DFT results

SOGGA run on SrThCl6 (R-3), (10-10) surface, 5.9 Å film (remark: doubtful: it includes the strain energy of another functional's geometry) finished: surface energy σ = 0.05 J m-2
DFT-r2SCAN run on Mg2Sc2Ir4B (No. 139) finished: volume per atom = 15.2 Å³/atom
HSEsol run on Ti8Si2CN3 (No. 8) finished: density of states within about 0.4 eV of the Fermi energy = 0.338 states/eV per atom, energy relative to the composition-weighted average of Ti4SiN2 and Ti4SiC2 in their Cmcm forms = -8.217 meV atom⁻¹
HISS run on Sc4TiN4 (100) (No. 87), 3.5 Å thick film (remark: doubtful) finished: calculated band gap E_g = 0.51 eV
AFQMC run on cubic CaSiO3 perovskite (Pm-3m) finished: volume per atom = 9.1 Å³/atom; vs experiment: CaSiO3 (P-1): volume = 13.26 Å³/atom (diffraction)
r²SCAN+D4 run on Ca4Zn3Cu3Al2 (No. 6) finished: density of states within about 0.4 eV of the Fermi energy = 0.433 states/eV per atom
DFT-PBEsol run on Y3Tl (No. 166), point defect Sn(Tl), +0.75% biaxial strain in the (111) plane, 1/9 doping finished: substitutional energy = -0.94 eV
DFT-HSE06 run on chalcopyrite zinc tin arsenide, point defect Si(Sn), 1 in every 8 substituted finished: substitutional energy = 0.11 eV